At the DFT (LDA) level, WZrC2 (No. 166) shows a unit cell dimension a of 3.150 Å, a cell length c of 15.48 Å, a density of 11.20 g/cm^3 and an average nearest-neighbor distance of 2.204 Å.
At the DFT-PBEsol level, Al2AgCo (No. 123) (spin-polarized, FM) shows a unit cell dimension a of 2.858 Å, a cell length c of 6.696 Å, a density of 6.702 g/cm^3 and an average nearest-neighbor distance of 2.544 Å.
According to rev-vdW-DF2, Sc2Ge2Te5 (No. 164) (under uniaxial strain of -0.5% in the [11-20] direction) has a unit cell dimension a of 4.167 Å, a cell length c of 17.08 Å, a density of 5.661 g/cm^3, an average nearest-neighbor distance of 2.914 Å, a minimum first-shell coordination distance d_min of Te of 2.841 Å and a longest Te bond length in the first coordination shell of 3.067 Å.
According to DFT-PBE, BaMnCu9As4 (C2/m) has a unit cell dimension a of 23.93 Å, a b-axis lattice constant of 4.040 Å, a cell length c of 9.932 Å and an angle β between the conventional lattice vectors a and c of 94.40 deg.
According to DFT-PBEsol, Ge2Bi2Te5 (No. 8) (under biaxial strain of -1.6% in the (001) plane) has a unit cell dimension a of 13.33 Å, a b-axis lattice constant of 6.000 Å, a cell length c of 9.482 Å, a density of 7.246 g/cm^3, an average nearest-neighbor distance of 2.861 Å and a minimum first-shell coordination distance d_min of Ge of 2.739 Å. Experimentally, unstrained Ge2Bi2Te5 (trigonal, P-3m1) has a density of 7.28 g/cm³ (87 K, calculated from lattice parameters).
According to PBE+D3(BJ), 4H-tin diselenide has a unit cell dimension a of 3.839 Å, a cell length c of 12.02 Å, a density of 5.990 g/cm^3, an average nearest-neighbor distance of 2.732 Å, a minimum first-shell coordination distance d_min of Se of 2.730 Å and a longest Se bond length in the first coordination shell of 2.735 Å. When SnSe2 (trigonal, P-3m1) is measured, the density is 6.01 g/cm³.
At the DFT-r2SCAN level, PbCdTe2 (P4/mmm) (at 1.5 GPa) shows a unit cell dimension a of 4.427 Å, a cell length c of 6.241 Å, a density of 7.802 g/cm^3, an average nearest-neighbor distance of 3.121 Å and an average Te-site bond length (6 nearest neighbors) of 3.127 Å.
At the DFT-PBE level, Fe2KAs2 (No. 139) (under uniaxial strain of -1.5% in the [110] direction) shows a unit cell dimension a of 3.700 Å, a cell length c of 14.39 Å, a density of 5.069 g/cm^3, an average nearest-neighbor distance of 2.552 Å, a minimum first-shell coordination distance d_min of K of 3.373 Å and a longest K bond length in the first coordination shell of 4.045 Å. Measurements on unstrained Fe2KAs2 (I4/mmm) find a = 3.825, c = 13.785 Å (1.7 K, neutron powder diffraction).
At the DFT-PBE level, sodium iron arsenide (No. 129) (under biaxial strain of -2% in the (001) plane) shows a unit cell dimension a of 3.875 Å, a cell length c of 7.119 Å, a density of 4.776 g/cm^3, an average nearest-neighbor distance of 2.573 Å, a minimum first-shell coordination distance d_min of Na of 2.958 Å and a longest Na bond length in the first coordination shell of 3.241 Å. When unstrained NaFeAs (anti-PbFCl structure, P4/nmm) is measured, a = 3.949, c = 7.04 Å (Na-deficient).
At the DFT-PBE level, cubic barium titanate (No. 221) (under uniaxial strain of +1% in the [111] direction) shows a unit cell dimension a of 4.041 Å, a density of 5.867 g/cm^3, an average nearest-neighbor distance of 2.186 Å, a minimum first-shell coordination distance d_min of O of 2.021 Å, a longest O bond length in the first coordination shell of 2.021 Å and an average transverse strain of -0.199 %. In the lab, unstrained BaTiO3 (cubic perovskite, Pm-3m) shows a = 4.01 Å. In the lab, unstrained BaTiO3 (cubic, Pm-3m) shows a density of 6.02 g/cm³.
According to DFT-PBEsol, LiRh2As (Fm-3m) (at 3 GPa) has a unit cell dimension a of 5.828 Å, a density of 9.654 g/cm^3, an average nearest-neighbor distance of 2.523 Å, a minimum first-shell coordination distance d_min of As of 2.523 Å, a longest As bond length in the first coordination shell of 2.523 Å and a relative change in volume ΔV/V_0 of -1.516 %.
According to DFT-PBEsol, ordered LiTa0.5Nb0.5O3 (No. 148) (under uniaxial strain of -1% in the [1-100] direction) has a unit cell dimension a of 5.129 Å, a cell length c of 13.77 Å, a density of 6.060 g/cm^3, an average nearest-neighbor distance of 1.975 Å, a minimum first-shell coordination distance d_min of Ta of 1.981 Å and a longest Ta bond length in the first coordination shell of 1.985 Å.
At the DFT-PBEsol level, HfTiNb2N4 (Pmm2) shows a unit cell dimension a of 3.081 Å, a b-axis lattice constant of 4.372 Å, a cell length c of 6.204 Å, a density of 9.302 g/cm^3, an average nearest-neighbor distance of 2.161 Å and a minimum first-shell coordination distance d_min of Nb of 2.186 Å.
According to DFT-PBEsol, TiZrSr3O7 (No. 107) has a unit cell dimension a of 4.027 Å, a cell length c of 20.48 Å, a density of 5.138 g/cm^3 and an average nearest-neighbor distance of 2.127 Å.
According to DFT-PBE, PdFe3Ta2 (No. 194) has a unit cell dimension a of 4.839 Å and a cell length c of 8.220 Å.
At the DFT-PBEsol level, Bi4Au2YLa (No. 99) shows a unit cell dimension a of 4.648 Å, a cell length c of 9.661 Å, a density of 11.60 g/cm^3, an average nearest-neighbor distance of 3.108 Å, a minimum first-shell coordination distance d_min of Bi of 2.950 Å and a longest Bi bond length in the first coordination shell of 3.879 Å.